ferroelectric lithium metatantalate in R3c, no. 161, neutral Ta-on-Li antisite defect (TaLi), supercell of 40 atoms by HSE06@PBE => calculated largest gap near EF 3.672 eV, calculated energy gap between occupied and unoccupied states 0.903 eV, net spin magnetisation per cell 2 Bohr magnetons, maximum atom-resolved spin moment 0.687 Bohr magnetons; vs lab value: undoped LiTaO3 (R3c): band gap = 4.5 eV (UV absorption edge)
AlAsGaSb in P3m1, no. 156 by PBEsol => unit-cell parameter a 4.159 Å, c-axis length 6.852 Å, mass density 4.747 g/cc, mean NN distance 2.509 Å, avg. distance from Sb to its 4 NNs 2.612 Å, avg. distance from As to its 4 NNs 2.501 Å
CrTaTe4 (chromium tantalum telluride) in Pmn2_1, no. 31, 2D form, 2-layer by LDA => E_vac − EF 4.99 eV
AlAsInP in P3m1, no. 156, (11-20) facet, t_film = 10.3 Å by HSE06@PBE => VBM depth below vacuum 5.49 eV
BiGeInTe4 in R3m, no. 160, 2D form, thickness 1 layer by HSEsol (remark: doubtful) => VBM depth below vacuum 5.45 eV
L10 NiZn in P4/mmm, no. 123 by WC => cell volume per atom 11.5 Å³ per atom; vs lab value: volume = 12.19 Å³/atom (diffraction)
Ga2AlN3 (gallium aluminum nitride) in Cm, no. 8, C substituting for N (CN) (site 4 of 6), 8.33% C-doped by PBEsol (remark: doubtful) => net spin magnetisation per cell 0.122 Bohr magnetons, maximum atom-resolved spin moment 0.033 Bohr magnetons
Lu2Si4TaNbO16 in P-4m2 by PBE (remark: doubtful: it includes the strain energy of another functional's geometry) => mixing energy relative to LuSi2NbO8 and LuSi2TaO8 in the I-4m2 structure -0.003 meV/atom
2H-ScCuO2 in P63/mmc by PBE => calculated minimum direct energy gap 2.362 eV; vs lab value: ScCuO2 (3-layer polytype, R-3m): optical gap = 3.88 eV (powder, UV-vis absorption spectra)
AlIn4P3Sb2 in Cm, no. 8, Sn substituting for Sb (SnSb) (next to 3 Al and 1 In), site fraction 1/6 by PBEsol => unit-cell parameter a 7.390 Å, cell length b 4.273 Å, c-axis length 17.81 Å, mean dopant–neighbour distance over the 4 closest atoms 2.663 Å, atomic volume change ΔΩ/Ω0 0.047 %
zinc-blende ZnS, (1 1 0) facet, t_film = 7.6 Å by HSE06+D3(BJ) => calculated VBM–CBM gap 3.72 eV; vs lab value: bulk ZnS (zinc blende, F-43m): band gap = 3.68 eV (direct, bulk)
Ta2NbSi6 (tantalum niobium silicide) in C222, no. 21 by r2SCAN => density of states N(E) averaged over approximately EF ± 0.4 eV 0.291 states/eV per atom
Mg2Si (dimagnesium silicide) in Fm-3m, no. 225, (1 1 0) facet, t_film = 11.2 Å by PBEsol => VBM depth below vacuum 3.99 eV
AlAsPSc in Pmn2_1, no. 31, (1 0 0) facet, t_film = 8.2 Å by PET-MAD-S 1.6 (machine-learned potential) (remark: doubtful: the cells may differ in a second way, such as a distortion that only some of them made, so their differences needn't come from the stated change) => specific surface energy 0.54 J/m^2
Nb5Te4 (niobium telluride) in I4/m, no. 87, (0 0 1) facet, t_film = 7.3 Å by PBE => E_vac − EF 4.05 eV
MoS4Se2W2 in Cm, no. 8 by PET-MAD-S 1.6+D3(BJ) (machine-learned potential) => cell volume per atom 18.7 Å³ per atom
intermetallic AuCu3Sn4 in P-3m1, no. 164, Mn substituting for Cu (MnCu) (next to 1 Au, 1 Cu and 6 Sn), site fraction 1/12 by r2SCAN+rVV10 (remark: doubtful: it includes the strain energy of another functional's geometry) => energy of substitution 0.14 eV
PbSeTeZn in R3m, no. 160, 2D form, 4-layer by HSE06 (remark: doubtful) => VBM depth below vacuum 5.12 eV
MoS3SeTi in P3m1, no. 156, neutral Se-site vacancy (VSe), 24-atom host supercell, chemical potentials taken from the elemental phases by PET-MAD-S 1.6 (machine-learned potential) (remark: doubtful: it includes the strain energy of another functional's geometry) => E_form 1.26 eV
Ni2TiSnO6 in R3 by rigid-ion Morse (force field) => cell volume per atom 10.8 Å³ per atom
F2LuSe2Y in R-3m, no. 166, (11-20) facet, t_film = 6.1 Å by HSE06 => VBM depth below vacuum 5.47 eV
intermetallic Fe2Ni in Immm, no. 71, (0 1 0) facet, t_film = 8.4 Å by PBEsol => E_vac − EF 4.54 eV
IPPbSr in R3m, no. 160 by LDA => calculated minimum direct energy gap 1.529 eV
Sc2InGaO6 in R3 by PBE => me* 0.42 m0
wurtzite gallium(III) phosphide, (11-20) facet, t_film = 3.8 Å by PBEsol+D3(BJ) => electron affinity χ 3.93 eV; vs lab value: GaP (cubic, F-43m): electron affinity = 3.8 eV
rock-salt barium monoselenide in Fm-3m, no. 225, (0 0 1) facet, t_film = 13.3 Å by PBE+D3 => electron affinity χ 2.26 eV; vs lab value: BaSe (cubic, Fm-3m): electron affinity = 0.95 eV (298 K)
intermetallic Cu3Ni in Pm-3m, no. 221 by MACE-MPA-0 (machine-learned potential) => θD from elastic constants 363.9 K
Au in Fm-3m, (110) surface, 8.7 Å film by PBEsol+D3(BJ) (remark: doubtful: it includes the strain energy of another functional's geometry) => specific surface energy 2.00 J/m^2; vs lab value: Au (Fm-3m): mean surface energy = 1.4 J/m² (solid-vapor)
InN (indium(III) nitride), Mg substituting for In (MgIn), site fraction 1/18 by r2SCAN => unit-cell parameter a 3.540 Å, c-axis length 5.710 Å, mean dopant–neighbour distance over the 4 closest atoms 2.103 Å, atomic volume change ΔΩ/Ω0 -0.954 %
GeO4Sn in Cmmm, no. 65 by PW91 (remark: doubtful: it includes the strain energy of another functional's geometry) => formation energy -1.46 eV/atom
BiSbSe3, Mn substituting for Bi in a sheet, 25% Mn by PBE => calculated largest gap near EF 0.280 eV, calculated energy gap between occupied and unoccupied states 0.000 eV
Ga2Se3TeTl2 in Fmm2, no. 42 by PBEsol (remark: doubtful: the gap is so narrow that the bands may be inverted) => me* 0.34 m0